Computed values

## cubic K2SiF6 (space group Fm-3m)
r2SCAN meta-GGA results
calculated least direct gap: 8.60 eV
lab value: optical gap 9.6 eV (powder, 7.3 K, exciton peak in synchrotron VUV luminescence excitation spectrum)

## potassium metatitanate (space group Cmcm, orthorhombic)
HSE06 hybrid DFT results
calculated least direct gap: 5.28 eV
density: 3.02 g/cm³
energy above competing phases: -33 meV/atom
lab value: density 3.1 g/cm³

## Bi2Os (space group Pnnm, orthorhombic)
r2SCAN meta-GGA results
calculated least direct gap: 0.59 eV

## Cs2I6LiLu (space group Fm-3m, cubic)
HSE06 hybrid DFT results
calculated least direct gap: 4.26 eV